Simulation summary

According to MACE-MPA-0+D3(BJ) (machine-learned potential), BaCO3 (R3m, no. 160) ((0001) in-plane biaxial strain of +0.5%) has a V/N of 15.6 Å3/atom. As measured, unstrained BaCO3 (Pnma) has a volume of 15.23 Å³/atom (298 K, diffraction). At the HSE06 level, MgGeSb2 (I-42d, no. 122) shows a V/N of 31.3 Å3/atom. According to HSE06, PtAgSrSi2 (I-4m2, no. 119) has a V/N of 19.1 Å3/atom. At the MACE-MPA-0 (machine-learned potential) level, Bi2CaO6 (P-31m, no. 162) ((0001) in-plane biaxial strain of +1%) shows a V/N of 15.5 Å3/atom. According to PBEsol, chalcopyrite BeSiAs2 (I-42d, no. 122) has a V/N of 18.8 Å3/atom. At the PBEsol level, SbNbO4 (I41/a) shows a V/N of 12.5 Å3/atom. When SbNbO4 (Pna21) is measured, the volume is 13.47 Å³/atom (diffraction). At the HISS level, Nb2N (R-3m, no. 166) shows a V/N of 13.3 Å3/atom. According to WC, LiAsF6 (R-3, no. 148) has a V/N of 11.3 Å3/atom. According to PBEsol, In3Ga2As4Sb (R3m) (at 1.5 GPa) has a V/N of 26.5 Å3/atom. According to r²SCAN+SOC, ordered W0.75Mo0.25 (Fm-3m, no. 225) has a V/N of 15.8 Å3/atom. At the r2SCAN level, MgZn4Se5 (I-4m2) (-4.5% biaxial strain in the (001) plane) shows a V/N of 22.5 Å3/atom. According to PET-OMAD-S (machine-learned potential), Ga2ZnPdSr (I-4m2, no. 119) has a V/N of 19.7 Å3/atom. According to r2SCAN, Au3YB2 (P6/mmm, no. 191) has a V/N of 15.5 Å3/atom. According to PET-OMAD-S (machine-learned potential), Cu3Ag (Pmmm, no. 47) has a V/N of 12.7 Å3/atom. According to LDA, MgPb2Se3 (P-3m1, no. 164) has a V/N of 24.9 Å3/atom. According to r2SCAN, TaCs3O2S2 (Imm2, no. 44) has a V/N of 35.4 Å3/atom.